Simulation summary

- hexagonal titanium dioxide (TiO2) (space group #180): rigid-ion Morse (force field) volume per atom 19.2 A^3/atom; vs lab value: TiO2 (P42/mnm): volume = 10.40 Å³/atom (diffraction)